At the DFT-r2SCAN level, MgGeO2(001) [Pnma, no. 62] (d_slab = 15.1 Å) shows a mean distance to the nearest neighbour of 1.895 Å, a distance between the film's outermost nuclei of 13.75 Å and a shortest distance between two atoms of 1.824 Å.

According to DFT-PBEsol, Sb substituting for Sn (Sb_Sn) (site 1 of 3) in ordered Sn0.3125Ge0.6875 [Pmm2, no. 25] (1/10 substitution) has a density of states within about 0.4 eV of the Fermi level of 0.129 states/eV per atom.

According to GLLB-SC, an isolated sheet of BiSbSeTe2 [R3m, no. 160] (3 monolayers) has a theoretical smallest direct gap of 0.534 eV.

According to PET-OMat-S+D3(BJ) (machine-learned potential), β-germanium nitride has a volume of 12.5 Å³/atom.

At the GW (G0W0 from PBE) level, ordered In0.5Ga0.5N [Pmn21, no. 31] shows a theoretical band gap of 0.84 eV. Experimentally, In0.5Ga0.5N (alloy, wurtzite, P63mc) has a band gap of 1.75 eV (film, 295 K, optical absorption).

At the PET-OMat-S (machine-learned potential) level, β-cobalt aluminide shows a formation energy of -0.61 eV/atom. When it is measured, the formation enthalpy is -113 kJ/mol.

According to r²SCAN+D3(BJ), ordered Ga0.5Al0.5Sb0.5As0.5 [R3m, no. 160] has a theoretical smallest direct gap of 0.837 eV.

At the r²SCAN+rVV10 level, a (111) slab of AuBi2 (t ≈ 8 Å, outermost Bi atoms replaced with Sn) shows a work function of 4.18 eV.

At the optB86b-vdW level, As substituting for S in a sheet of WS2 (1 in 24) (remark: doubtful) shows a work function of 5.94 eV.

According to DFT-PBEsol, Lu substituting for Y (Lu_Y) in YRu3AlSi [P-6m2, no. 187] (1/6 substitution) has a substitution energy of 0.23 eV.

According to DFT-PBE, the (10-10) surface of wurtzite MgTe [P63mc] (12.0 Å film) has an ionization potential of 5.81 eV.

At the rev-vdW-DF2 level, Ge4SSeTe2 [Pm] shows a mean spacing of the layers of 11.37 Å.

At the Stillinger-Weber (force field) level, ordered Zn0.5Cd0.5Se [P-4m2, no. 115] (remark: doubtful: it includes the strain energy of another functional's geometry) shows an energy of mixing from ZnSe and CdSe in the P4/nmm structure of 483.0 meV/atom.

At the DFT-PBEsol level, a neutral Ti vacancy (site 1 of 2) in HfWTi2O8 [Cmm2] (24-atom cell) shows a density of states within about 0.4 eV of the Fermi level of 0.000 states/eV per atom.

According to WC, Hf2CN(10-10) [P-3m1, no. 164] (d_slab = 10.9 Å) (remark: doubtful: it includes the strain energy of another functional's geometry) has a surface energy of 2.77 J/m2.

According to DFT-PBE, ordered Al0.7In0.1Ga0.2P [Pm, no. 6] (remark: doubtful) has an electron effective mass of 0.35 m_e.